Calculated properties

compound	symmetry	system	lab value	method	remark	result
Nb$_2$AgCo$_3$	#166	-	-	PBEsol	-	average volume per atom 13.4 A^3/atom
VNiGe	#62	-	-	PBEsol	-	average volume per atom 12.6 A^3/atom
Mg$_3$Hg$_2$Se$_5$	#119	-	-	r²SCAN	-	hole effective mass (harmonic mean over directions) 0.400 mₑ
TaAlSi	#11	ε$_{biax}$ = +1.5% in the (010) plane	-	CHGNet 0.3.0 (machine-learned potential)	-	average volume per atom 15.7 A^3/atom
Rb2TlBr3	Immm	-	-	PET-OMat-S (machine-learned potential)	without LO-TO splitting	highest Γ-point phonon frequency 89 cm^-1
PbZrSe$_3$	#221	-	-	HSE06	-	energy at which optical absorption first reaches 10 per micrometre 1.615 eV; optical reflectivity at a wavelength of 589 nm 51.79 %; real part of the complex refractive index at 589 nm 4.617; extinction coefficient at 589 nm 2.600; real part of the complex refractive index at 193 nm 1.479; extinction coefficient at 193 nm 1.388
Mg$_6$PbO$_8$	#225	-	-	LDA	-	m$_e$* 0.35 mₑ
Ca$_4$PSe$_2$Cl	#139	-	-	r²SCAN	-	modulus of rigidity (Hill average) 32.71 GPa; E$_{Hill}$ 79.80 GPa; C$_{11}$ 116.1 GPa; C$_{12}$ 19.94 GPa; C$_{13}$ 20.08 GPa
ZrMo2SnSe8	P2/m	at 1 GPa	-	r²SCAN+rVV10	-	cell parameter a 6.242 Å; b 3.587 Å; unit cell dimension c 12.13 Å; D$_{calc}$ 6.318 g/cm3; mean NN distance 2.617 Å; min. Mo–1NN distance 2.581 Å
Ru$_2$In$_3$Pb	#53	-	-	rev-vdW-DF2	doubtful: it includes the strain energy of another functional's geometry	energy relative to the Fmmm ordering -0.811 meV per atom
Ti2SnMoS8	Pmm2	-	-	r²SCAN+rVV10	-	optical reflectivity at a wavelength of 589 nm 34.40 %; real part of the complex refractive index at 589 nm 3.193; real part of the complex refractive index at 193 nm 1.851; extinction coefficient at 193 nm 1.909
CdHg2ZnTe4	I-4	-	-	HSE06	-	average volume per atom 33.5 A^3/atom
KCuPS$_4$	#82	-	-	r²SCAN	doubtful	hole effective mass (harmonic mean over directions) 1.067 mₑ
BaGeS$_2$O$_8$	#166	-	-	MACE-MPA-0 (machine-learned potential)	-	softest optical mode frequency at q = 0 (negative if unstable) -55.73 cm^-1
aluminum chloride	#15	pressurized to 2 GPa	AlCl3 (C2/m) at ambient pressure: volume = 22.09 Å³/atom (diffraction)	rev-vdW-DF2	-	average volume per atom 22.3 A^3/atom
Sr2La2ZnW2O12	R-3m	-	-	PET-OMat-S (machine-learned potential)	without LO-TO splitting	highest Γ-point phonon frequency 819 cm^-1
gallium arsenide	#194	-	-	r²SCAN-L	-	near-Fermi-level density of states (DOS, window half-width ≈ 0.2 eV) 0.423 states/eV per atom; mean carrier speed at the Fermi energy 7.951 10⁵ m/s
YAu$_3$Si$_2$	#191	-	-	LDA	-	softest optical mode frequency at q = 0 (negative if unstable) -58.12 cm^-1
Cd$_6$SnSSe$_6$	#160	-	-	r²SCAN	-	K$_0$ 68 GPa
dicobalt nitride	#60	-	-	MACE-MPA-0 (machine-learned potential)	-	E$_{form}$ 0.05 eV/atom
orthorhombic ordered CaTe₀.₅Se₀.₅S	Pmm2	-	-	HSE06+D3(BJ)	-	calculated band-gap energy 0.00 eV
Ti5Mo6Cu	Immm	-	-	r²SCAN	-	near-Fermi-level density of states (DOS, window half-width ≈ 0.4 eV) 1.202 states/eV per atom
NbW	#141	-	-	LDA	-	near-Fermi-level density of states (DOS, window half-width ≈ 0.4 eV) 0.712 states/eV per atom
YFeB	#129	pressurized to 4 GPa	-	PBEsol	-	cell parameter a 3.470 Å; unit cell dimension c 7.346 Å; D$_{calc}$ 5.840 g/cm3; mean NN distance 2.264 Å; min. B–1NN distance 2.020 Å; maximum first-shell bond length around boron 2.020 Å
Mg$_6$Te$_5$Se	#12	[001]–[010] shear strain: +3.6%	-	r²SCAN-L	-	hole effective mass (harmonic mean over directions) 0.377 mₑ
ScCr$_2$Ge$_2$	#139	(001) biaxial strain, ε$_∥$ = -1.5%, ε$_⊥$ = 0	-	HSEsol	-	calculated band-gap energy 0.00 eV
VIr4Pd3	I4/mmm	-	-	r²SCAN	-	near-Fermi-level density of states (DOS, window half-width ≈ 0.2 eV) 0.851 states/eV per atom; modulus of rigidity (Hill average) 137.4 GPa; E$_{Hill}$ 354.3 GPa; C$_{11}$ 431.5 GPa; C$_{12}$ 216.9 GPa; C$_{13}$ 205.0 GPa
Mg$_4$Sn$_3$	#71	pressurized to 1 GPa	-	optB88-vdW	-	near-Fermi-level density of states (DOS, window half-width ≈ 0.2 eV) 0.394 states/eV per atom
Lu2SSe2	Immm	-	-	SevenNet-0 (machine-learned potential)	-	average volume per atom 26.3 A^3/atom
Cd$_2$ZnS$_3$	#9	-	-	PBEsol+D3	-	calculated E$_g$ (direct) 1.277 eV
Ba$_3$Ga$_2$O$_6$	#139	pressurized to 5 GPa	-	r²SCAN	-	m$_e$* 0.41 mₑ
Mg2SnSiN4	Aem2	-	-	PET-OMat-S (machine-learned potential)	-	E$_{form}$ -0.74 eV/atom